DFT results

Ta3S2 (space group I4/mmm) by r2SCAN+D3(BJ)-ATM -> volume 17.3 Å^3/atom; vs experiment: Ta3S2 (Aem2): volume 18.05 Å³/atom (diffraction)
Ba₂OP₂Sr₂ (space group I4/mmm, tetragonal) by mBEEF -> volume 28.8 Å^3/atom
Hg₃MgSe₂Te₂ (space group R3m, rhombohedral) by DFT-r2SCAN -> volume 31.7 Å^3/atom
ZrTiCu4In2 (space group P4/mmm) by DFT-r2SCAN -> calculated E_gap 0.00 eV
AlCaHfIr₂ (space group I4̄m2, tetragonal) by WC -> volume 19.7 Å^3/atom
NiRu₅ (space group P6̄m2, hexagonal) by DFT-HSE06 (remark: without LO-TO splitting) -> highest Γ-point phonon frequency 265 cm-1
Al₂CO (space group P4̄m2, tetragonal) by TASK -> electron effective mass 0.30 m_e
Nb3Ru (space group Fm-3m) by DFT-r2SCAN -> lattice parameter a 6.429 Å, density 9.492 g cm⁻³, average nearest-neighbor distance 2.784 Å
AlTiZn₂ (space group P4/mmm, tetragonal) by PET-OMAD-S (machine-learned potential) -> Voigt–Reuss–Hill shear modulus 64.28 GPa, aggregate Young's modulus Y (VRH) 158.0 GPa, elastic modulus C11 167.1 GPa, elastic modulus C12 62.94 GPa, elastic modulus C13 64.18 GPa, elastic modulus C33 158.2 GPa
Ir₄Ni (space group R3̄m, rhombohedral), -3% biaxial strain in the (0001) plane by DFT-r2SCAN -> lattice parameter a 2.618 Å, c-axis length 32.87 Å, density 21.13 g cm⁻³, average nearest-neighbor distance 2.590 Å, min. Ir–1NN distance 2.571 Å, distance from Ir to its farthest first-shell neighbor 2.728 Å
CaPd₄YZn₂ (space group P6̄m2, hexagonal) by DFT-PBEsol -> elastic modulus C33 111.6 GPa, elastic modulus C44 34.08 GPa, isotropic Poisson ratio (VRH) 0.322, polycrystalline longitudinal sound velocity 4.198 km s⁻¹, shear sound speed (polycrystalline) 2.149 km s⁻¹, Debye temperature from elastic wave velocities 272.1 K
AlGaIn₂Se₄ (space group C2, monoclinic), +4.5% biaxial strain in the (001) plane by DFT-PBEsol (remark: doubtful: two programs disagree under PBEsol) -> volume 28.3 Å^3/atom
InB3P3Sb (space group R3m) by HISS -> volume 16.1 Å^3/atom
HgIO₂P (space group P2₁/m, monoclinic) by DFT (LDA) -> mh* (harmonic average over directions) 1.148 m_e
La₂MoO₆Y (space group P1, triclinic) by HISS (remark: not the ground state) -> volume 15.5 Å^3/atom
Co3CuAl2 (space group P4mm) by OFR2 -> calculated E_gap 0.00 eV
NiSi₂ (space group Fm3̄m, cubic), +1% biaxial strain in the (001) plane by MACE-MPA-0 (machine-learned potential) -> lowest zone-center optical phonon frequency (negative if imaginary) 255.3 cm-1
F₆LiNaPd (space group P312, trigonal) by DFT-r2SCAN -> volume 12.4 Å^3/atom
BC8 Si, -1% biaxial strain in the (001) plane by DFT-r2SCAN -> volume 18.0 Å^3/atom; vs experiment: unstrained Si (Ia-3): volume 18.26 Å³/atom (diffraction)
Fe₂NiRu₅ (space group I4/mmm, tetragonal) by optB86b-vdW -> DOS near EF (about ±0.2 eV) 1.264 states/eV per atom
Ti4AuC2S (space group P-6m2) by DFT-PBEsol -> volume 12.8 Å^3/atom
Pt₃Sc₂Zn (space group P3̄m1, trigonal) by PET-OMat-S (machine-learned potential) (remark: without LO-TO splitting) -> highest Γ-point phonon frequency 231 cm-1
Ag3BiS4 (space group C2/m) by MACE-MPA-0 (machine-learned potential) (remark: without LO-TO splitting) -> highest Γ-point phonon frequency 253 cm-1
C₄F₁₂P₂ (space group P1̄, triclinic), at 1 GPa by rVV10 -> lowest zone-center optical phonon frequency (negative if imaginary) 33.06 cm-1
ZrS2 (space group R-3m), at 2 GPa by r2SCAN+D3(BJ) -> lattice parameter a 3.645 Å, c-axis length 17.24 Å, density 3.901 g cm⁻³, average nearest-neighbor distance 2.551 Å, min. S–1NN distance 2.551 Å, distance from S to its farthest first-shell neighbor 2.551 Å; vs experiment: ZrS2 (C6 (CdI2 type), P-3m1) at ambient pressure: density 3.87 g/cm³ (298 K)
Br₄Si (space group I4̄3m, cubic) by PBE0-1/3 -> calculated E_gap 7.02 eV
I₃NaV (space group P6₃/mmc, hexagonal) by B3LYP (remark: not the ground state) -> volume 40.8 Å^3/atom
chalcopyrite AlCuSe₂ by r2SCAN+D3(BJ)-ATM -> volume 21.4 Å^3/atom; vs experiment: volume 21.54 Å³/atom (diffraction)
PbSiSn₂ (space group P6̄m2, hexagonal), -2% uniaxial strain along [0001] by DFT-HSE06 -> volume 31.9 Å^3/atom
BiGeTe₃ (space group R3̄, rhombohedral), +3% uniaxial strain along [1-100] by DD-r2SCANH -> calculated E_gap 0.76 eV
B₂H₂O₃Sn (space group P31m, trigonal) by SCAN+rVV10 -> calculated min. direct gap 4.320 eV
Al₃PtRu₂ (space group P4/mmm, tetragonal) by DFT-r2SCAN -> calculated E_gap 0.00 eV